Computed values

According to r2SCAN, tetragonal Rh$_5$Cu [#123] has a calculated density of 11.94 g/cm^3, an average nearest-neighbor distance ⟨d$_{NN}$⟩ of 2.642 Å, an a-axis lattice constant of 2.691 Å, a c lattice constant of 11.11 Å and an average distance from the Rh site to its 12 nearest neighbors of 2.672 Å. According to PBEsol, Ru3Cu2Al5 [P4/mmm] (remark: without LO-TO splitting) has a highest Γ-point phonon frequency of 350 cm^-1. At the MS1 level, Cs2VI3F [Immm] shows a maximum site-projected spin moment of 2.691 μB. According to HSE06, TiHfNbC3 [Imm2] has a calculated band gap E$_g$ of 0.00 eV. At the r2SCAN level, Hf2Mo [P4/mmm] shows a V/N of 19.6 Å³/atom. According to HSE06, monoclinic Cd$_2$Hg$_2$ZnS$_5$ [#8] has an enthalpy of formation of -0.60 eV/atom. At the N12 level, HfRhBi [F-43m] shows a V/N of 21.2 Å³/atom. According to r2SCAN+rVV10, AlB2-type MgB2 [P6/mmm] has a V/N of 9.5 Å³/atom. Experiment gives it a volume of 9.68 Å³/atom (diffraction).